1. monoclinic AuAsP₂Se₇ [C2, monoclinic]: PBE+D3(BJ) (remark: doubtful) harmonic mean of the directional hole effective masses 0.748 m0
2. cubic ordered Sc₀.₇₅In₀.₂₅N [Pm3̄m, cubic]: PBEsol Voigt–Reuss–Hill shear modulus 140.1 GPa, polycrystalline Young's modulus (Hill) 341.9 GPa, ScN–InN mixing energy (Fm3̄m endmembers as reference) 57.84 meV per atom, VRH Poisson's ratio 0.220, longitudinal sound velocity vl (polycrystalline) 8.424 km/s, transverse sound velocity vt of the polycrystalline aggregate 5.046 km/s
3. cubic Co(001) slab [Fd3̄m, cubic], film 7.5 angstroms in thickness: PBEsol total magnetic moment per atom 1.73 μ_B/atom
4. Hf2Si3C5 [P3m1], B substituting for C (site 5 of 5), 1 in 15: PBEsol net magnetic moment of the simulation cell (spin only) 0.938 Bohr magnetons, maximum spin magnetic moment on a single atom 0.054 Bohr magnetons
5. tetragonal ordered Hf₀.₅Zr₀.₅SiO₄ [I4̄m2, tetragonal], neutral silicon vacancy (VSi) (site 2 of 2), 36-atom supercell: PBEsol net magnetic moment of the simulation cell (spin only) 4 Bohr magnetons, maximum spin magnetic moment on a single atom 0.694 Bohr magnetons
6. rhombohedral ordered Y₂Hf₁.₅Zr₀.₅O₇ [R3̄m, rhombohedral]: LDA (remark: doubtful: it includes the strain energy of another functional's geometry) Y₂Hf₂O₇–Y₂Zr₂O₇ mixing energy (Fd3̄m endmembers as reference) 0.202 meV per atom
7. CdMnTe2 [Pmn21]: PBE (remark: not the ground state) harmonic mean of the directional hole effective masses 0.192 m0, maximum spin magnetic moment on a single atom 4.193 Bohr magnetons, Voigt–Reuss–Hill shear modulus 11.86 GPa, polycrystalline Young's modulus (Hill) 32.26 GPa
8. rhombohedral B₁₂AsP [R3m, rhombohedral]: PBEsol Voigt–Reuss–Hill shear modulus 180.1 GPa, polycrystalline Young's modulus (Hill) 414.3 GPa, highest phonon frequency at q = 0 for the cell used in the calculation 1036 cm-1, B₆P–B₆As mixing energy (R3̄m endmembers as reference) 4.110 meV per atom, VRH Poisson's ratio 0.150, longitudinal sound velocity vl (polycrystalline) 11.82 km/s
9. In, film with its surfaces parallel to the (111) planes, around 10 angstroms thick, outermost indium swapped out for lead: LDA WF 3.96 eV
10. orthorhombic ordered Sn₀.₃₇₅Si₀.₁₂₅Ge₀.₅ [Amm2, orthorhombic]: PBE cell volume per atom 22.5 Å³/atom
11. K4ZnAsP [R3m], Al substituting for Zn, 1 in 4: LDA (remark: doubtful: it includes the strain energy of another functional's geometry) energy of substitution 0.73 eV
12. hexagonal NbSi₂(0001) slab, film 4.4 angstroms in thickness: LDA WF 4.51 eV; vs measured: NbSi2 (P6222): work function = 4.18 eV (298 K)
13. monoclinic platinum nickel germanide (PtNiGe₂) [P2₁/c, monoclinic], (010) surface, film 5.9 angstroms in thickness: PBE (remark: doubtful: it includes the strain energy of another functional's geometry) surface energy γ 0.94 J/m²
14. WRuO4 [Cmmm]: vdW-DF-C09 (remark: doubtful: it includes the strain energy of another functional's geometry) E_f -1.74 eV atom⁻¹
15. trigonal Mg₃SSe₂(101̄0) slab [P3̄m1, trigonal], film 9.8 angstroms in thickness: PET-OMat-S+D3(BJ) (machine-learned potential) surface energy γ 1.36 J/m²
16. orthorhombic Sb₂Se₃ [Pnma, orthorhombic]: PET-MAD-S 1.6+D3(BJ) (machine-learned potential) cell volume per atom 27.9 Å³/atom; vs measured: volume = 27.09 Å³/atom (diffraction)